First-principles data

DFT (r2SCAN) run on CsLiTeBr₆ (P312) finished: volume = 39.5 Å³/atom
vdW-DF-cx run on ordered Mg₀.₅Hg₀.₅SnP₂ (I4̄), -1.6% uniaxial strain parallel to [001] finished: volume = 25.3 Å³/atom
PET-OMAD-S (machine-learned potential) run on LaAuZn₃ (I4mm) finished: volume = 19.5 Å³/atom
PET-OMat-S+D3(BJ) (machine-learned potential) run on CuPN2 (I-42d), -1.6% biaxial strain in the (110) plane finished: volume = 9.3 Å³/atom
DFT (r2SCAN) run on MgY3O (Pm-3m) finished: volume = 22.6 Å³/atom
hybrid DFT (HSE06) run on CsKPbF₆ (P3m1) finished: volume = 19.2 Å³/atom
DFT (LDA) run on BCl (P42/nmc) finished: volume = 19.3 Å³/atom [experiment: volume = 22.29 Å³/atom (diffraction)]
GFN1-xTB (tight binding) run on C3Si7 (I-4m2) finished: volume = 15.6 Å³/atom
r²SCAN+SOC run on CdSiBi2 (I-42d) finished: volume = 34.0 Å³/atom
optB88-vdW run on cubic barium difluoride (Fm3̄m), (110)-plane biaxial strain: +0.8% finished: volume = 19.9 Å³/atom [experiment: unstrained BaF2 (Fm-3m): volume = 19.86 Å³/atom (diffraction)]
SevenNet-0 (machine-learned potential) run on ZrV₂C₂ (R3̄m) finished: volume = 12.1 Å³/atom
r²SCAN+D3(BJ) run on BiTeI (bismuth tellurium iodide) (C2/m) finished: volume = 37.5 Å³/atom
MS0 run on YAgSe₂ (Pmm2) finished: volume = 23.9 Å³/atom
DFT (PBEsol) run on Ca₂MgSe₃ (Immm) finished: volume = 23.6 Å³/atom
DFT (LDA) run on TiPt₆Pd (P4/mmm), pressurized to 5 GPa finished: volume = 14.4 Å³/atom
GAM run on Ba3Zn2P4 (C2/m) finished: volume = 27.4 Å³/atom
PET-MAD-S 1.6 (machine-learned potential) run on RaMgSbH (P3m1) finished: volume = 28.0 Å³/atom
SG4 run on Cd2Hg3S5 (R3m) finished: volume = 25.2 Å³/atom
DFT (r2SCAN) run on ScAlN2 (P3m1) finished: volume = 12.4 Å³/atom
DFT (PBEsol) run on Zn2Cd4Te5Se (Cm) finished: volume = 30.9 Å³/atom
MACE-MPA-0 (machine-learned potential) run on BaZnBiH (P3m1) finished: volume = 25.2 Å³/atom
mBEEF run on 2H-ScCuO₂ (P6₃/mmc) finished: volume = 13.1 Å³/atom [experiment: volume = 12.79 Å³/atom (250 K, diffraction)]
hybrid DFT (HSE06) run on Co₇In (Fm3̄m) (remark: doubtful: the cell isn't fully relaxed) finished: volume = 12.6 Å³/atom
DFT (r2SCAN) run on MgCd₂Se₃ (Cmc2₁), (001)-plane biaxial strain: -1% finished: volume = 27.6 Å³/atom